First-principles data

We ran DFT (PBEsol) on HfSiO4 (P2) and found that its cell volume per atom is 16.5 Å3/atom. Experimentally, HfSiO4 (I41/amd) has a volume of 10.73 Å³/atom (diffraction). When metacinnabar (HgS) (in the CdS lattice) is calculated with PET-OMat-S (machine-learned potential), the bulk modulus is 58 GPa. Experiment gives unstrained HgS (cinnabar, P3121) a bulk modulus of 19.4 GPa (powder, compressibility data). When Sr2ZrSnO6 (P4/mbm) is calculated with RPBE (remark: doubtful: it includes the strain energy of another functional's geometry), the ΔE_f is -2.66 eV/atom. When NaMgAs (P4/nmm) is calculated with GW (G₀W₀@PBE), the computed band-gap energy is 1.87 eV. We ran PET-OMat-S (machine-learned potential) on InCuSnBi (P3m1) and found that its ΔE_f is 0.09 eV/atom. When beta-CdH2O2 (ε_[11-20] = +1.5%, uniaxial) is calculated with HSE06@PBE, the computed lowest direct bandgap is 3.715 eV. When AgPb (Pm-3m) is calculated with PET-OMat-S (machine-learned potential), the bulk modulus is 47 GPa. We ran vdW-DF-cx on Zn2SSe (P-4m2) and found that its E − E(Cm) is 3.67 meV/atom.